Computed values

copper (Cu) (Fm-3m), (301) surface, unreconstructed (100) vicinal
functional: r2SCAN+rVV10 on rescaled PBEsol geometries
remark: not checked against measurements
workfunction: 4.46 eV
expt.: Cu (fcc, Fm-3m): work function 4.65 eV (polycrystal, photoelectric)

nickel disilicide (NiSi2), (223) surface, CaF₂ structure, non-reconstructed, cut off-axis from (111), complete Si–Ni–Si sandwich atop each terrace, step-edge termination with the next-to-lowest PBEsol energy midway between the Si-rich and Ni-rich limits, fewest neighbors on Si (5), 1 more Si per edge repeat than bulk and terraces account for
functional: r2SCAN+rVV10 on rescaled PBEsol geometries
remark: not checked against measurements
workfunction: 4.76 eV

RhSi (Pnma), (001) surface, outer planes as cut: Si/Rh/Rh/Si at depths of 0.0/0.9/1.5/2.5 Å, axes: 5.6 × 3.1 × 6.4 Å
functional: r2SCAN+rVV10//rev-vdW-DF2
remark: not checked against measurements
workfunction: 4.86 eV

Al3Ni2(10-11) (P-3m1), outer planes as cut: Al/Al2/Ni/Ni at depths of 0.0/0.1/1.4/1.5 Å, axes: 4.0 × 4.0 × 4.9 Å
functional: optB88-vdW//rev-vdW-DF2
remark: not checked against measurements
workfunction: 3.86 eV

Co (P63/mmc), (11-26) surface, unreconstructed, vicinal to (0001)
functional: DFT (PBEsol)
remark: not checked against measurements
workfunction: 4.41 eV
expt.: Co (phase not stated): work function 5 eV (clean surface in vacuum)

Pd_ML/W(110) (pseudomorphic)
functional: RPBE
remark: the added element's arrangement is assumed
workfunction: 4.19 eV

Ir(111) under 1.5% of biaxial compression
functional: r2SCAN+rVV10
workfunction: 5.59 eV

rhodium aluminide (RhAl) (Pm-3m), (111) surface, outer planes as cut: Al/Rh/Al/Rh at depths of 0.0/0.9/1.7/2.6 Å
functional: RPBE//rev-vdW-DF2
remark: not checked against measurements
workfunction: 4.38 eV

Mo(110) with Zn in a quarter of its top layer
functional: DFT (PBEsol)
remark: the added element's arrangement is assumed
workfunction: 4.55 eV

Ru(0001) with Al in a quarter of its top layer
functional: DFT (PBEsol)
remark: the added element's arrangement is assumed
workfunction: 4.94 eV

hafnium monosilicide (HfSi) (Pnma), (011) surface, outer planes as cut: Si2/Si2/Hf2/Hf2 at depths of 0.0/0.7/1.5/2.2 Å, axes: 6.9 × 3.8 × 5.2 Å
functional: r2SCAN+rVV10//rev-vdW-DF2
remark: not checked against measurements
workfunction: 5.18 eV

scandium trialuminide (Al3Sc) (Pm-3m), (100) surface, outer planes as cut: AlSc/Al2/AlSc/Al2 at depths of 0.0/2.0/4.1/6.1 Å
functional: rev-vdW-DF2
remark: not checked against measurements
workfunction: 3.91 eV

diplatinum silicide (Pt2Si) (I4/mmm), (213) surface, outer planes as cut: Pt/Si/Pt/Pt at depths of 0.0/0.3/0.7/1.3 Å, axes: 4.0 × 4.0 × 6.0 Å
functional: RPBE//rev-vdW-DF2
remark: not checked against measurements
workfunction: 4.97 eV
expt.: Pt2Si (I4/mmm): work function 5.17 eV (photoemission in ultrahigh vacuum)

titanium trialuminide (Al3Ti) (I4/mmm), (213) surface, outer planes as cut: Al/Al/Ti/Al at depths of 0.0/0.4/0.7/1.1 Å, axes: 3.8 × 3.8 × 8.6 Å
functional: rev-vdW-DF2
remark: not checked against measurements
workfunction: 4.16 eV

Ru/Rh(111) surface alloy with 0.25 ML Ru in the top layer
functional: DFT (PBEsol)
remark: the added element's arrangement is assumed
workfunction: 5.29 eV

Re(0001)
functional: DFT (PBEsol)
workfunction: 5.07 eV